DFT results

Q: What does GFN1-xTB (tight binding) give for C$_{3}$Ti$_{4}$ (Cmmm, #65)?
A: The cell volume per atom is 11 Å³ per atom.

Q: What does BEEF-vdW give for LaNaOS (P4/nmm, #129)?
A: The cell volume per atom is 20 Å³ per atom.

Q: What does PET-OMat-S (machine-learned potential) give for CN$_{2}$Ni (P$\bar{6}$m2, #187)?
A: The cell volume per atom is 10 Å³ per atom.
When CN2Ni (P63/mmc) is measured, the volume is 9.98 Å³/atom (293 K, diffraction).

Q: What does r²SCAN+SOC give for Al$_{3}$As$_{2}$GaP$_{2}$ (R3m, #160)?
A: The cell volume per atom is 22 Å³ per atom.